{"formula": "orthorhombic titanium orthosilicate", "sg": "Pnc2", "xc": "DFT (PBE)", "incompressibility [GPa]": 245}
{"formula": "orthorhombic FeCoNi2", "sg": "Pmm2", "xc": "PET-OMat-S (machine-learned potential)", "incompressibility [GPa]": 176}
{"formula": "WC", "sg": "P63mc", "observed": "WC (P-6m2): bulk modulus = 384 GPa (multi-anvil XRD equation of state)", "xc": "rev-vdW-DF2", "incompressibility [GPa]": 273}
{"formula": "cubic LaPb3", "sg": "Pm-3m", "case": "constrained to the LaIn3 lattice", "xc": "DFT (PBE)", "incompressibility [GPa]": 76}